Simulation summary

TlMgB5O10 (P21/c)
functional: HSE06 hybrid DFT
calculated band gap: 3.44 eV

perovskite strontium hafnium sulfide
functional: HSE06 hybrid DFT
calculated band gap: 2.31 eV

LiMgBeInTe4 (I-4)
functional: HSE06 hybrid DFT
calculated band gap: 2.52 eV

monoclinic germanium arsenide (C2/m)
functional: HSEsol
calculated band gap: 0.96 eV
experiment: band gap = 0.8 eV (monoclinic layered, single crystal, 77 K, scanning tunnelling spectroscopy)

Ca5Y2O8 (Immm)
functional: HSE06 hybrid DFT
calculated band gap: 4.73 eV

MgBe2(PO4)2 (C2/c)
functional: HSE06 hybrid DFT
calculated band gap: 7.70 eV

CsPd3Se3 (Fmmm)
functional: r2SCAN meta-GGA
calculated band gap: 0.00 eV

SrIrO4 (Pbcn)
functional: r2SCAN meta-GGA
calculated band gap: 0.81 eV

GdSiBO5 (P21/c)
functional: HSE06 hybrid DFT
calculated band gap: 7.09 eV

Ra3SiO5 (I4/mcm)
functional: HSE06 hybrid DFT
calculated band gap: 4.59 eV

NiMnO3 (C2/m)
functional: HSE06 hybrid DFT
calculated band gap: 2.54 eV
experiment: NiMnO3 (rhombohedral, R-3): band gap = 2.2 eV (nanostructure, UV-visible absorption)

SrHfTeO6 (P312)
functional: HSE06 hybrid DFT
calculated band gap: 4.65 eV

ordered Ga0.75Al0.25N (Cm)
functional: r2SCAN meta-GGA
calculated band gap: 2.87 eV
experiment: Ga0.75Al0.25N (alloy, P63mc): band gap = 3.95 eV (film, 106 nm, 300 K, spectroscopic ellipsometry)

TbNiAl2 (Cmcm)
functional: r2SCAN meta-GGA
remark: 4f levels left out
calculated band gap: 0.00 eV

Zr3Si2S (Pmmn)
functional: r2SCAN meta-GGA
calculated band gap: 0.00 eV

Al2SbAs (P-4m2)
functional: DD-r²SCANH with spin-orbit coupling
calculated band gap: 1.34 eV

LuAlO3 (Pnma)
functional: HSE06 hybrid DFT
calculated band gap: 7.71 eV

CuMg4O5 (Pnnm)
functional: HSE06 hybrid DFT
calculated band gap: 3.62 eV

K5Ba3Bi4Hf4O24 (P-42m)
functional: r2SCAN meta-GGA
calculated band gap: 0.00 eV

ilmenite sodium bismuthate
functional: HSE06 hybrid DFT
calculated band gap: 2.67 eV
experiment: band gap = 2.53 eV

Ni2SbTe (P-6m2)
functional: DFT (PBEsol)
calculated band gap: 0.00 eV

Ti2ON2 (P1)
functional: HSE06 hybrid DFT
calculated band gap: 2.08 eV

α-Al2S3 (P61)
functional: HSE06 hybrid DFT
calculated band gap: 3.92 eV
experiment: band gap = 4.1 eV (α, 300 K)

Cu5AlS4 (I-4)
functional: DD-RSH-CAM with spin-orbit coupling
calculated band gap: 3.20 eV

PbCu7W8O32 (C2)
functional: HSE06 hybrid DFT
calculated band gap: 2.15 eV

Tl3Ga3SiSe8 (P-42c)
functional: HSE06 hybrid DFT
calculated band gap: 2.03 eV

SrCaZr2O6 (R-3)
functional: B3LYP
calculated band gap: 6.75 eV

Cd2Zn2Te3Se (C2)
functional: an optimally tuned hybrid with spin-orbit coupling
calculated band gap: 1.94 eV

KTaW3O12 (R-3)
functional: HSE06 hybrid DFT
calculated band gap: 4.56 eV

Bi6MoO9Cl6 (C2/m)
functional: HSE06 hybrid DFT
calculated band gap: 3.18 eV

LiZn2BS4 (Pmc21)
functional: an optimally tuned hybrid with spin-orbit coupling
calculated band gap: 5.02 eV

IrAsSe (Pca21)
functional: G0W0 with spin-orbit coupling
calculated band gap: 1.71 eV